Ba3 Cl1 O10 P3 in Pca2_1, no. 29, based on the r2SCAN crystal structure by DD-RSH-CAM with spin-orbit coupling → calculated least direct gap 9.39 eV
Fe2 O4 Ti1 in Imma, no. 74 by AM05 (remark: in the model cell's axes, which needn't be the real crystal's) → elastic constant C11 215 GPa, elastic constant C12 129 GPa, elastic constant C13 138 GPa, elastic constant C33 225 GPa, elastic constant C44 46.8 GPa, elastic constant C66 34.0 GPa
Ce1 Rh3 in Pm-3m, no. 221 by revPBE+D3 → net magnetic moment 0.00 μB/atom
Au2 Hf1 in I4/mmm, no. 139 by HSE06+D3 → net magnetic moment 0.06 μB/atom
blue bronze K3Mo10O30 by rev-vdW-DF2 → longitudinal speed of sound 4.85 km/s, transverse speed of sound 2.90 km/s, Debye temperature 360 K; vs lab value: K0.30MoO3 (alloy, C2/m): Debye temperature = 320 K (calorimetric, low-temperature specific heat)
topaz-OH (Al2SiO4(OH)2) in Pnma, no. 62 by BLYP → elastic constant C33 253 GPa, elastic constant C44 91.2 GPa, elastic constant C66 86.1 GPa
chromite (FeCr2O4) by vdW-DF2 → spin moment of Fe 3.13 μB, spin moment of Cr 2.42 μB
ZrCl3 in P63/mcm by r²SCANh → calculated band gap 1.16 eV
YAu2 in I4/mmm by DFT (PBE) → formation energy -0.88 eV/atom; vs lab value: formation enthalpy = -253.8 kJ/mol (high-temperature direct synthesis calorimetry)
WOCl4 in I4 by LAK → formation energy -1.49 eV/atom; vs lab value: formation enthalpy = -671.11 kJ/mol (single crystal, 298.15 K, solution calorimetry)
C40 VSi2 in P6422 by vdW-DF3-opt2 → volume 12.7 Å³/atom; vs lab value: volume = 12.82 Å³/atom (diffraction)
L12 Cu3Au in Pm-3m, no. 221 by vdW-DF-cx → longitudinal speed of sound 4.34 km/s, transverse speed of sound 2.08 km/s, Debye temperature 293 K; vs lab value: Debye temperature = 285 K (calorimetric, ordered)
pyrite-type MnTe2 by B3LYP (remark: in its own antiferromagnetic order) → net magnetic moment 0.00 μB/atom
Bi1 Cs1 Ge1 S4 in P2_1/c, no. 14 by DFT (PBE) → volume 30.8 Å³/atom; vs lab value: volume = 28.72 Å³/atom (153 K, diffraction)
cubic SrTiO3 in Pm-3m, no. 221 by DFT (r2SCAN) → formation energy -3.45 eV/atom; vs lab value: formation enthalpy = -400.9 kcal/mol (298 K)
beta-NaFeO2 by LAK → spin moment of Fe 3.65 μB; vs lab value: ordered moment = 4.2 μB (β, for Fe, 290 K)
sperrylite (PtAs2) by BEEF-vdW → formation energy -0.42 eV/atom; vs lab value: formation enthalpy = -175.7 kJ/mol, or -0.6071 eV/atom (powder, 298 K, torsion effusion decomposition pressures)
CeNiC2 in Amm2 by DFT (r2SCAN) (remark: in its own antiferromagnetic order) → net magnetic moment 0.00 μB/atom
C2 La1 Ni1 in Amm2, no. 38 by r²SCAN+D4 → formation energy -0.35 eV/atom
In1 Pd2 Zr1 in Fm-3m, no. 225 by HSEsol → lattice constant a 6.515 Å; vs lab value: a = 6.569 Å (polycrystal, 295 K, powder X-ray diffraction)
kieserite-type FeSO4·H2O by r²SCAN+D3 (remark: D3 may have made this false) → elastic constant C33 72.4 GPa, elastic constant C44 25.1 GPa, elastic constant C66 28.0 GPa
B1 NaF by SCAN → TO phonon at Γ 276 cm⁻¹; vs lab value: zone-centre TO phonon = 246 cm⁻¹ (far-infrared spectroscopy)
2H-WSe2 in P63/mmc by BLYP (remark: it relaxed far from the starting structure) → volume 43.2 Å³/atom; vs lab value: volume = 20.15 Å³/atom (diffraction)
OsSb2 in Pnnm by hybrid DFT (HSE06) → volume 21.2 Å³/atom; vs lab value: volume = 21.24 Å³/atom (298 K, diffraction)